Calculated properties

At the r²SCAN+rVV10 level, a neutral Cu vacancy in CuInTe2 (space group I-42d) shows a ΔM$_{tot}$ per vacancy of 0.00 μ_B.
According to r²SCAN, beta-WB(150) surface has a γ$_{surf}$ of 2.8 J/m^2.
According to r²SCAN, the (101) surface of TmFe3Si2 (space group Pmmn) has a γ$_{surf}$ of 2.1 J/m^2.
According to r²SCAN+rVV10, La5AuTe4 (space group I4/mmm) has a ρ$_{calc}$ of 7.04 g/cm^3, a formation energy with respect to competing phases of 33 meV per atom, a cohesive energy E$_{c}$ of 5.09 eV/atom and a total density of states (TDOS) at E$_{F}$ of 0.75 per eV per atom.
According to r²SCAN+rVV10, Ni(C$_{2}$H$_{3}$N)$_{2}$Br$_{2}$·4H$_{2}$O (space group #14) has a bulk modulus K of 17 GPa.
At the r²SCAN+rVV10 level, BaAu$_{2}$S$_{2}$(001) surface (space group #141) shows a γ$_{surf}$ of 0.7 J/m^2.
According to r²SCAN+rVV10, TaV$_{2}$C (space group #63) has a ρ$_{calc}$ of 10.45 g/cm^3, a formation energy with respect to competing phases of 41 meV per atom, a cohesive energy E$_{c}$ of 6.91 eV/atom and a total density of states (TDOS) at E$_{F}$ of 0.36 per eV per atom.
According to RPBE, Co$_{23}$B$_{6}$(111) surface (space group #225) has a RPBE-calculated oxygen adsorption energy ΔE_O* of -0.27 eV, a RPBE-calculated carbon adsorption energy ΔE_C* of 1.24 eV and a ΔE_C* − ΔE_O* (RPBE) of 1.514 eV.
According to r²SCAN, VMoC (space group #156) has an enthalpy of formation of -0.3 eV/atom.
At the r²SCAN+rVV10 level, D019 WIr$_{3}$(20$\bar{2}$1) surface (space group #194) shows a γ$_{surf}$ of 3.6 J/m^2.
According to r²SCAN, Ho$_{2}$Ni$_{3}$Ga$_{5}$ (space group #36) has a mean atomic volume of 16 Å3/atom.
At the DD-RSH-CAM with spin-orbit coupling level, Cd$_{2}$ZnSe$_{3}$ (space group #44) shows a computed band gap of 2.1 eV. As measured, Cd2ZnSe3 (alloy, P63mc) has a band gap of 1.99 eV (295 K, photoluminescence).
At the r²SCAN level, BaGa$_{2}$O$_{4}$ (space group #59) (non-spin-polarized) shows a computed band gap of 3.4 eV.
At the r²SCAN level, the (101) surface of Ag16Ga7AlB8S32 (space group I-4) shows a γ$_{surf}$ of 0.4 J/m^2.
At the r²SCAN level, Ti$_{4}$NiC$_{2}$ (space group #63) shows a ρ$_{calc}$ of 5.26 g/cm^3, a formation energy with respect to competing phases of 39 meV per atom, a cohesive energy E$_{c}$ of 6.23 eV/atom and a total density of states (TDOS) at E$_{F}$ of 0.48 per eV per atom.
At the r²SCAN level, Zr$_{3}$Tc$_{2}$Tl(10$\bar{1}$0) surface (space group #164) shows a γ$_{surf}$ of 1.8 J/m^2.
According to GGA-PBEsol, AlTi$_{4}$N$_{3}$ MAX phase(10$\bar{1}$2) surface has a γ$_{surf}$ of 2.2 J/m^2.
According to DFT-LDA, NiAs-type PdTe(10$\bar{1}$0) surface has a WF of 5.0 eV.
According to r²SCAN, MnTe$_{8}$S$_{6}$O$_{29}$(SO$_{3}$) (space group #1) has a ρ$_{calc}$ of 4.09 g/cm^3, a formation energy with respect to competing phases of 136 meV per atom and a cohesive energy E$_{c}$ of 3.86 eV/atom.
According to HSE, Ca$_{24}$RhRu$_{5}$O$_{36}$ (space group #147) has a computed band gap of 0.1 eV.
According to the study of adsorption in HSE06 (starting from r²SCAN's structures), the (130) surface of BaTbAgTe3 (space group Cmcm) has an E$_{ads}$ of CO (HSE06) of -0.47 eV.
According to HSE, Si$_{2}$BP (space group #24) has a computed band gap of 0.7 eV.
According to a learned potential (on structures that it relaxed and DFT didn't), GdY$_{3}$Fe$_{4}$O$_{12}$ (space group #6) (ion: H, by: interstitial, directions: 3) has a 3D migration barrier of interstitial H (machine-learning potential) of 0.611 eV.
At the HSEsol level, Ag$_{16}$Cd$_{7}$TcSi$_{8}$O$_{32}$ (space group #1) shows a computed E$_{g}$^dir of 1.20 eV, a ρ$_{calc}$ of 6.62 g/cm^3 and a formation energy with respect to competing phases of 120 meV per atom.